Calculated properties

Experiment gives Li2AuIn (F-43m) a = 6.466 Å (diffraction). At the RPBE level, Li2AuIn [F-43m] shows a unit-cell edge length a of 6.622 Å.
At the r2SCAN level, interstitial H next to interstitial H in beta-Ga2O3 [C2/m] (in its lowest form at each charge) (remark: not checked against measurements) shows a lowest eigenvalue of the elastic dipole tensor in charge state 0 (positive for lattice expansion) of 5.8 eV, a median of the three elastic dipole tensor eigenvalues for the defect with charge 0 (positive when the crystal tends to expand) of 6.9 eV and a maximum eigenvalue of the elastic dipole tensor Pij for q = 0 (positive = expansive) of 10.0 eV.
At the rev-vdW-DF2 level, the reaction BO* → B* + O* on Si-terminated MnP-type RhSi(011) (axes b < a < c) shows a length of the breaking B-O bond in the transition state of 2.62 Å, a TS imaginary mode frequency with a frozen slab (absolute value) of 90 cm-1, a net charge on the adsorbate at the saddle point (Bader partitioning) of -1.70 e and a ΔE_ZPE‡ for the forward reaction of -0.05 eV.
At the a mean-field microkinetic model on r²SCAN+rVV10//rev-vdW-DF2 (worse than guessing on published processes) level, the RuAl film grown by thermal ALD from successive Ru(CO)₅, Al(CH₃)₃ and H₂ exposures, in that order, on Al-terminated RuAl(100) (doses: 10 Pa for 2 s then 100 Pa for 10 s then 100 Pa for 10 s, with 5 s purges) (remark: this model missed its lab check; growth from the precursor alone may be false; the model has no sink for the precursor's carbon, so any that stays limits growth; the cycles deposit an excess of the co-reactant's metal, with solid Al2O3 favoured; the co-reactant alone keeps depositing its own metal) shows a net Al loading per cycle at T = 400 °C of 7.9 atoms/nm² and a net Ru loading per cycle at T = 400 °C of 0.00 atoms/nm².
According to optB88-vdW//rev-vdW-DF2, Rh(PF₃)₃* → Rh(PF₃)₂* + PF₃* on Al/Rh-terminated RhAl(110) (remark: the same calculation in rev-vdW-DF2 missed its lab check) has a forward barrier Ea,fwd, referenced to the adsorbed reactant of 0.57 eV.
According to optB88-vdW//rev-vdW-DF2, the CO₂ adsorbate on a Mo/Si-terminated (110) slab of tetragonal MoSi₂ (remark: the same calculation in rev-vdW-DF2 missed its lab check on binding energies) has an adsorption free energy in the harmonic approximation at 200 °C and 10 Pa of 0.26 eV, an adsorption free energy in the harmonic approximation at 300 °C and 10 Pa of 0.51 eV and an adsorption free energy in the harmonic approximation at 400 °C and 10 Pa of 0.76 eV.
According to r²SCAN+rVV10, HfCl₄ adsorbate on the (0001) surface of α-quartz SiO₂ with a geminal silanol coverage of 9.7 per nm² (associative (non-dissociative) adsorption at 0.70 nm⁻²) has a Bader net charge on the adsorbed molecule or its fragments of -0.05 e and a vacuum level shift upon adsorption of 0.77 eV.
According to PBEsol, wurtzite GaN containing 8.33 at.% boron relative to total cations ((0001) layer biaxially strained by -1%, one Ga₄₄B₄N₄₈ quasirandom cell, no configurational averaging) (remark: not checked against measurements) has an electromechanical coupling factor kt² of 0.5 %.